Within DFT (r2SCAN), Va$_{Si}^{×}$ (site 3 of 4) in Ge$_{2}$Si$_{5}$C (No. 38) (32-atom host supercell) is found to have a density of electronic states g(E) within roughly 0.4 eV on either side of the Fermi level of 0.146 states/eV per atom.
A neutral Ge-on-Zn antisite (site 1 of 2) in Zn3GeSb4 (I-42m) (32-atom cell) was studied in DFT (LDA), where its density of electronic states g(E) within roughly 0.4 eV on either side of the Fermi level equals 0.398 states/eV per atom.
As measured, LaFeO3 (orthorhombic perovskite, Pnma) has an ordered moment of 4.6 μB (for Fe). Within DFT-PBEsol, rhombohedral lanthanum ferrite is found to have a density of electronic states g(E) within roughly 0.4 eV on either side of the Fermi level of 0.554 states/eV per atom, a spin polarization P close to the Fermi level of -62.82 % and a largest local magnetic moment (spin contribution) of 2.451 μ_B.
Within hybrid DFT (HSE06), Sc$_{i}^{×}$ in ScMnAsO (No. 129) (32-atom host supercell) is found to have a density of electronic states g(E) within roughly 0.4 eV on either side of the Fermi level of 0.215 states/eV per atom, a spin polarization P close to the Fermi level of -23.95 % and a largest local magnetic moment (spin contribution) of 4.101 μ_B.
Within hybrid DFT (HSE06), Ca$_{Mg}$ in Mg-Sc-Ni compound MgSc$_{3}$Ni$_{2}$ (No. 123) (25% Ca doping) is found to have a density of electronic states g(E) within roughly 0.4 eV on either side of the Fermi level of 0.564 states/eV per atom.
Within DFT-PBEsol, the Sr-Cd-Ag-Ga compound Sr$_{2}$CdAg$_{4}$Ga$_{3}$ (No. 115) is found to have a density of electronic states g(E) within roughly 0.4 eV on either side of the Fermi level of 0.512 states/eV per atom.
Ni substituting for W (6-fold site) in W2As3 (C2/m) (1 in 12) was studied in vdW-DF3-opt2, where its density of electronic states g(E) within roughly 0.4 eV on either side of the Fermi level equals 0.404 states/eV per atom.
Within DFT-PBEsol, the Ni-Ag-In compound Ni$_{2}$AgIn (No. 164) is found to have a density of electronic states g(E) within roughly 0.4 eV on either side of the Fermi level of 0.883 states/eV per atom.
Within r2SCAN+D3(BJ), the strontium calcium palladium antimonide Sr$_{2}$CaPd$_{4}$Sb$_{3}$ (No. 21) is found to have a density of electronic states g(E) within roughly 0.4 eV on either side of the Fermi level of 0.424 states/eV per atom.
Within DFT (r2SCAN), Ga$_{Al}$ (5-fold site) in ordered BaIn$_{2.5}$Al$_{1.5}$ (No. 21) (substituted fraction x = 1/9) is found to have a density of electronic states g(E) within roughly 0.4 eV on either side of the Fermi level of 0.262 states/eV per atom.
the Ti-Ir-Pd compound Ti$_{6}$IrPd (No. 200) was studied in DFT-PBEsol, where its density of electronic states g(E) within roughly 0.4 eV on either side of the Fermi level equals 1.335 states/eV per atom.
ScTiNi$_{4}$AlGa (No. 44) was studied in DFT-PBEsol, where its density of electronic states g(E) within roughly 0.4 eV on either side of the Fermi level equals 0.708 states/eV per atom and its E$_{mix}$ (ref. ScTiNi$_{4}$Al$_{2}$ and ScTiNi$_{4}$Ga$_{2}$, both P$\bar{6}$m2) equals -0.748 meV per atom.
Within DFT-PBEsol, the Hf-Ni-Au compound Hf$_{2}$Ni$_{2}$Au (No. 127) is found to have a density of electronic states g(E) within roughly 0.4 eV on either side of the Fermi level of 0.615 states/eV per atom.
Within HISS, the Sc-Zr-Ga compound ScZrGa$_{4}$ (No. 44) is found to have a density of electronic states g(E) within roughly 0.4 eV on either side of the Fermi level of 0.299 states/eV per atom.
Within DFT (LDA), Al substituting for Si (site 1 of 4) in Ge2Si2C (Imm2) (1 in 20) is found to have a density of electronic states g(E) within roughly 0.4 eV on either side of the Fermi level of 0.113 states/eV per atom.
Within rMS-RPBEl, the Mg-Sc-Pd compound Mg$_{2}$Sc$_{2}$Pd (No. 139) (remark: doubtful: the average over energy may be far from the value at the Fermi level itself, and can even change the other way) is found to have a density of electronic states g(E) within roughly 0.4 eV on either side of the Fermi level of 0.704 states/eV per atom.
the Y-Sc-Pt compound YScPt$_{2}$ (No. 225) was studied in DFT (r2SCAN), where its density of electronic states g(E) within roughly 0.4 eV on either side of the Fermi level equals 0.551 states/eV per atom.
the strontium calcium vanadium oxide SrCa$_{5}$V$_{4}$O$_{14}$ (No. 38) was studied in DFT-PBEsol, where its density of electronic states g(E) within roughly 0.4 eV on either side of the Fermi level equals 0.286 states/eV per atom.
Within LDA (VWN), the Ag-Sn compound AgSn$_{4}$ (No. 68) is found to have a density of electronic states g(E) within roughly 0.4 eV on either side of the Fermi level of 0.476 states/eV per atom.
Within DFT-PBEsol, Hf substituting for Y (next to 12 Si) in Y2RhSi3 (P63/mmc) (1 in 8) is found to have a density of electronic states g(E) within roughly 0.4 eV on either side of the Fermi level of 0.300 states/eV per atom.
Va$_{Zn}^{×}$ in Ca-Cu-Zn compound Ca$_{4}$Cu$_{3}$Zn (No. 25) (32-atom host supercell) was studied in HSEsol, where its density of electronic states g(E) within roughly 0.4 eV on either side of the Fermi level equals 0.508 states/eV per atom.
Br$_{Se}$ in palladium zinc selenide Pd$_{8}$Zn$_{2}$Se (No. 123) (substituted fraction x = 1/4) was studied in DFT-PBEsol, where its density of electronic states g(E) within roughly 0.4 eV on either side of the Fermi level equals 0.663 states/eV per atom.
niobium diselenide (NbSe$_{2}$) (No. 194) was studied in GFN1-xTB (tight binding) (remark: doubtful: the cell's symmetry or starting geometry may have kept it from a lower structure), where its density of electronic states g(E) within roughly 0.4 eV on either side of the Fermi level equals 1.003 states/eV per atom.
Y4RhNi (C2/c) was studied in HSEsol, where its density of electronic states g(E) within roughly 0.4 eV on either side of the Fermi level equals 0.820 states/eV per atom.